| formula | space group | case | functional | remark | result | experimental value |
|---|---|---|---|---|---|---|
| rutile GeO2 | P4_2/mnm | - | DFT-PBE | - | volume 9.7 A^3/atom | volume = 9.23 Å³/atom (diffraction) |
| cubic Be4SeS3 | P-43m | - | SCAN | - | m_h* (harmonic average over directions) 0.435 m0 | - |
| tetragonal SrPbSn2O6 (strontium lead tin oxide) | P4/mmm | - | DFT (LDA) | doubtful | m_h* (harmonic average over directions) 1.335 m0 | - |
| trigonal HfMoCN | P3m1 | biaxial ε_∥ = -2%, (0001) plane | DFT-PBEsol | - | out-of-plane strain ε_⊥ for the (0001) orientation 0.687 % | - |
| orthorhombic intermetallic PtCo2Al6 | Immm | - | DFT-PBE | - | density of electronic states g(E) within roughly 0.2 eV on either side of the Fermi level 0.604 states/eV per atom | - |
| cubic intermetallic CaPd2Cd | Fm-3m | - | DFT-PBEsol | - | E_form -0.52 eV per atom | - |
| TiSnS4 (titanium tin sulfide) | - | 2D form, with the lattice vectors of ZrSnS4 | PW91 | - | E_vac − E_VBM 6.65 eV | - |
| tetragonal HfVN2 (hafnium vanadium nitride) | P4/mmm | ↑↓↑↓ spin stacking of (001) planes | DFT-PBEsol | - | density of electronic states g(E) within roughly 0.4 eV on either side of the Fermi level 0.666 states/eV per atom; maximum local spin moment 0.919 μ_B; energy relative to the ferromagnetically initialized configuration -6.98 meV per V atom | - |
| rhombohedral WTi3C4 (tungsten titanium carbide) | R-3m | biaxial ε_∥ = +2%, (0001) plane | DFT-PBEsol | - | volume 10.2 A^3/atom | - |
| NiCuAl2 | P-6m2 | - | DFT-PBE | - | density of electronic states g(E) within roughly 0.2 eV on either side of the Fermi level 0.389 states/eV per atom; free-carrier plasma energy averaged over all directions 6.054 eV; ω_p (basal plane) 5.449 eV; ω_p ∥ c 7.111 eV; direction-averaged resistivity scaling figure of merit (ρ_0λ) 10.38 10⁻¹⁶ Ω m²; bulk resistivity × MFP, basal plane 10.59 10⁻¹⁶ Ω m² | - |
| NbReS4 | P-6m2 | - | PBE+D3(BJ) | - | density 6.357 g/cm^3; average nearest-neighbor distance 2.425 angstrom; lattice constant a 3.255 angstrom; c 11.59 angstrom; average Re-site bond length (6 nearest neighbors) 2.395 angstrom | - |
| cubic AgLi2Sb (silver lithium antimonide) | Fm-3m | - | SCAN | - | calculated energy band gap 0.00 eV | - |
| GeSn5N8 | Pm | - | DFT (LDA) | - | E_form 0.00 eV per atom | - |
| monoclinic Pb2ZrTiO6 (lead zirconium titanium oxide) | Cm | - | SevenNet-l3i5 (machine-learned potential) | - | lowest q = 0 optical phonon frequency ν_opt (minus sign if imaginary) 22.86 1/cm | - |
| wurtzite InP | P63mc | +2.25% shear strain between [11-20] and [1-100] | DFT-PBE | - | lowest q = 0 optical phonon frequency ν_opt (minus sign if imaginary) 52.97 1/cm | - |
| YTaO4 | P-4m2 | - | DFT-PBE | doubtful | CBM effective mass 0.65 m0 | - |
| cubic Hf5SiN8 | F-43m | - | DFT-PBE | without LO-TO splitting | maximum zone-center phonon frequency (no LO-TO splitting) 822 1/cm | - |
| tetragonal Sn2PbSi5 (tin lead silicide) | P-42m | - | SevenNet-0 (machine-learned potential) | - | E_form 0.29 eV per atom | - |
| cubic intermetallic FeMo | Pm-3m | - | DFT-r2SCAN | - | calculated energy band gap 0.00 eV | - |
| hexagonal CdS | - | (11-20) plane strained biaxially by +2.4%, remaining dimensions unchanged | CHGNet 0.3.0 (machine-learned potential) | - | strain energy per atom 9.878 meV per atom; mean in-plane stress (negative in compression) 2.295 GPa | - |
| rhombohedral NaLiTaNbO6 | R3 | biaxial ε_∥ = -0.8%, (0001) plane | PET-OMAD-S+D3(BJ) (machine-learned potential) | - | strain energy per atom 0.994 meV per atom; mean in-plane stress (negative in compression) -1.830 GPa | - |
| Ga3N3H2 | - | 2D form | DFT-PBE | doubtful | conduction band minimum below the vacuum level 1.16 eV | - |
| ScGaAl2O6 | R3 | +2.4% biaxial strain in the (10-10) plane | DFT (LDA) | doubtful | m_h* (harmonic average over directions) 1.211 m0 | - |
| L1₂-ordered AgPt3 | - | [001] axis strained by -4.5%, remaining dimensions unchanged | PET-OMat-S (machine-learned potential) | - | strain energy per atom 25.67 meV per atom; applied uniaxial stress (σ > 0 for tension) -12.19 GPa | - |
| moschelite (HgI) | - | +0.75% axial strain in the [100] direction | DFT (LDA) | - | volume 32.1 A^3/atom | unstrained HgI (I4/mmm): volume = 35.39 Å³/atom (diffraction) |
| monoclinic CoPS3 | C2/m | - | rev-vdW-DF2 | - | density of electronic states g(E) within roughly 0.2 eV on either side of the Fermi level 0.411 states/eV per atom | - |
| NbMoRuCo | Pmmm | - | PET-OMat-S (machine-learned potential) | - | lowest q = 0 optical phonon frequency ν_opt (minus sign if imaginary) 72.17 1/cm | - |
| monoclinic Si2GeO6 | C2 | biaxial ε_∥ = +1.5%, (001) plane | DFT-PBE | - | CBM effective mass 0.55 m0 | - |
| monoclinic SnGeSi4N8 | Pm | - | DFT-r2SCAN | - | CBM effective mass 0.45 m0 | - |
| TaTiV2O8 | Cm | - | DFT-PBEsol | - | distance from oxygen to the closest atom in its first coordination shell 1.739 angstrom; longest O bond length in the first coordination shell 2.165 angstrom | - |
| WMoO4 | - | sheet | DFT-r2SCAN | doubtful: it includes the strain energy of another functional's geometry | E_form -2.04 eV per atom | - |
| Si2CGe | P3m1 | +3% biaxial strain in the (0001) plane, other dimensions held | PET-OMAD-S (machine-learned potential) | - | strain energy per atom 16.73 meV per atom; mean in-plane stress (negative in compression) 5.694 GPa | - |